{"compound": "Al2Ru3Cu", "space_group": "No. 164", "system": "in the NbRu3Al2 lattice", "method": "PW91", "calculated bandgap [eV]": 0.00}
{"compound": "A-type lanthanum oxide", "system": "-3.6% uniaxial deformation along [0001], cell otherwise fixed", "experimental value": "unstrained La2O3 (P-3m1): band gap 5.34 eV (optical spectra)", "method": "PBE0@PBE", "calculated bandgap [eV]": 6.34}
{"compound": "calcium oxide", "experimental value": "band gap 6.9 eV (direct, from optical data)", "method": "GW (G0W0 from LDA)", "calculated bandgap [eV]": 6.12}
{"compound": "ScGaN2", "space_group": "P3m1", "method": "PBE0", "calculated bandgap [eV]": 4.19}
{"compound": "beryllium telluride", "space_group": "No. 216", "experimental value": "band gap 2.8 eV", "method": "GW (G0W0 from PBE)", "calculated bandgap [eV]": 2.75}
{"compound": "rock-salt BaTe", "space_group": "Fm-3m", "system": "+2% biaxial strain in the (110) plane", "method": "mBJ", "calculated bandgap [eV]": 2.21}
{"compound": "rock-salt LiCl", "space_group": "Fm-3m", "system": "at 4 GPa", "experimental value": "LiCl (rock salt, Fm-3m) at ambient pressure: band gap 9.4 eV (mostly low-temperature values)", "method": "GW (G0W0 from PBE)", "calculated bandgap [eV]": 9.54}
{"compound": "CuAl", "space_group": "No. 129", "experimental value": "CuAl (C2/m): band gap 0 eV (metallic, no gap)", "method": "r²SCAN", "calculated bandgap [eV]": 0.00}
{"compound": "zinc telluride", "experimental value": "band gap 2.26 eV (bulk)", "method": "LDA", "calculated bandgap [eV]": 1.33}
{"compound": "lead metatantalate", "space_group": "No. 162", "method": "LDA", "calculated bandgap [eV]": 2.55}
{"compound": "ordered TlIn0.5Ga0.5Se2", "space_group": "No. 121", "method": "revTPSS", "calculated bandgap [eV]": 0.59}
{"compound": "AuCaSb", "space_group": "No. 216", "method": "HSE06", "calculated bandgap [eV]": 0.00}
{"compound": "Nowotny–Juza lithium zinc phosphide", "system": "at 8 GPa", "experimental value": "LiZnP (half-Heusler, F-43m) at ambient pressure: band gap 2.04 eV", "method": "PBEsol+D3(BJ)", "calculated bandgap [eV]": 0.91}
{"compound": "B1 titanium carbide", "system": "(001) biaxial strain, ε∥ = +1.6%, ε⊥ = 0", "method": "PBEsol", "calculated bandgap [eV]": 0.00}
{"compound": "delafossite CuScO2", "space_group": "No. 166", "system": "+3% biaxial strain parallel to (10-10)", "experimental value": "unstrained CuScO2 (3-layer polytype, R-3m): optical gap 3.88 eV (powder, UV-vis absorption spectra)", "method": "LDA", "calculated bandgap [eV]": 2.01}
{"compound": "rocksalt strontium sulfide", "experimental value": "band gap 4.1 eV (298 K)", "method": "B3LYP", "calculated bandgap [eV]": 4.26}